Within r2SCAN+rVV10, rhombohedral In2SeS (R3m) is found to have a calculated Eg^dir of 0.975 eV.
Within PBE, tetragonal InCu2AuSn2 (I4mm) is found to have a calculated band gap Eg of 0.00 eV.
Within MACE-MPA-0 (machine-learned potential), K2NiF4-type Ca2SiO4 (I4/mmm) (+2% biaxial strain in the (110) plane, other dimensions held) is found to have a strain energy of 10.29 meV atom⁻¹ and an average in-plane stress (σxx + σyy)/2 (tensile > 0) of 7.093 GPa.
Within PBE+D3(BJ), Nb2MoReS8 (Pmm2) (-1.6% uniaxial strain along [100]) is found to have a calculated band gap Eg of 0.00 eV.
Within HSE06@PBE, antifluorite Be2C (+3% uniaxial deformation along [110], cell otherwise fixed) is found to have a calculated Eg^dir of 4.718 eV.
orthorhombic W3MoSe8 (Imm2) (-1.5% isotropic strain within the (010) plane) was studied in GFN1-xTB (tight binding), where its strain energy equals 5.165 meV atom⁻¹ and its average in-plane stress (σxx + σyy)/2 (tensile > 0) equals -2.986 GPa.
trigonal Ge2V2Te5 (P-3m1) (in the unit cell of Ge2Sb2Te5) was studied in rev-vdW-DF2, where its spin polarization near EF equals 93.89 % and its maximum atom-resolved spin moment equals 2.128 Bohr magnetons.
Within r2SCAN, Pd4Ge2Si3 (Amm2) is found to have a calculated band gap Eg of 0.00 eV.
orthorhombic Zr5TiN6 (Pmmm) ((001) biaxial strain, ε∥ = -3%, ε⊥ = 0) was studied in rSCAN, where its average DOS within approximately ±0.4 eV of the Fermi level equals 0.320 states/eV per atom.
hexagonal Ba3Fe2MoO9 (P63/mmc) was studied in PBE+U, where its maximum atom-resolved spin moment equals 4.230 Bohr magnetons.
monoclinic In3Cu5O4 (Pm) (under an applied pressure of 6 GPa) was studied in PBE, where its average volume per atom equals 14.7 A^3/atom.
Pb3Ti2SnO9 (P4/mmm) was studied in r2SCAN, where its a-axis lattice constant equals 3.996 Å, its lattice constant c equals 11.93 Å, its density ρ equals 8.544 g/cm3, its mean nearest-neighbour distance equals 2.133 Å, its minimum distance from Pb to its nearest neighbors equals 2.775 Å and its d_max from Pb to its first coordination shell equals 2.891 Å.
rock-salt TiC (Fm-3m) was studied in GFN1-xTB (tight binding), where its polycrystalline longitudinal elastic wave velocity vl equals 9.516 km s⁻¹, its shear sound speed (polycrystalline) equals 5.255 km s⁻¹ and its Debye temperature from elastic constants equals 814.6 K. As measured, TiC (Fm-3m) has a longitudinal speed of sound of 10.09 km/s (ceramic, 96% dense, pulse-echo ultrasonic), a transverse speed of sound of 6.1 km/s (ceramic, 96% dense, pulse-echo ultrasonic) and a Debye temperature of 923 K.
tetragonal TaNbCo6 (P4/mmm) (under an applied pressure of 4 GPa) was studied in PBE, where its relative volume variation equals -1.578 %.
Within PET-OMat-S (machine-learned potential), Co6PdNi (Pm) (-4.5% biaxial strain in the (001) plane) is found to have a strain energy of 59.21 meV atom⁻¹ and an average in-plane stress (σxx + σyy)/2 (tensile > 0) of -20.58 GPa.
cubic perovskite CsPbBr3 (+3% axial strain in the [110] direction) was studied in r2SCAN, where its average volume per atom equals 42.1 A^3/atom. In experiments on unstrained CsPbBr3 (Pm-3m), the volume is 40.45 Å³/atom (diffraction).
tetragonal LaC2 (I4/mmm) (under an applied pressure of 8 GPa) was studied in PBE, where its frequency of the lowest Γ-point optical mode (negative values denote imaginary frequencies) equals 311.5 cm-1.
Within TPSS, tetragonal Pb2TiTaO6 (P4/mmm) (+0.5% axial strain in the [100] direction) (remark: doubtful) is found to have a net spin moment of 0.07 μ_B/atom.
Within r2SCAN, tetragonal ZrWTe8 (P422) is found to have an average DOS within approximately ±0.2 eV of the Fermi level of 0.263 states/eV per atom.
Within r2SCAN, monoclinic Si6Ge3CSn2 (Cm) is found to have an average volume per atom of 21.0 A^3/atom.
monoclinic WRu3O8 (P2/m) was studied in PBEsol, where its average volume per atom equals 10.6 A^3/atom.
Within LDA, a free-standing 2D crystal of ScGeBiTe4 is found to have a calculated band gap Eg of 0.87 eV.
Within PET-OMAD-S+D3(BJ) (machine-learned potential), WMo3S4Se4 (P3m1) (+5.4% shear strain between [11-20] and [1-100]) is found to have a strain energy of 12.97 meV atom⁻¹ and a shear stress τ of 4.447 GPa.
2H-WSe2 (P63/mmc) (-1% biaxial strain in the (0001) plane) was studied in PBE+D3(BJ), where its static relative permittivity equals 13.3. As measured, unstrained WSe2 (P63/mmc) has a static permittivity of 9 (along c).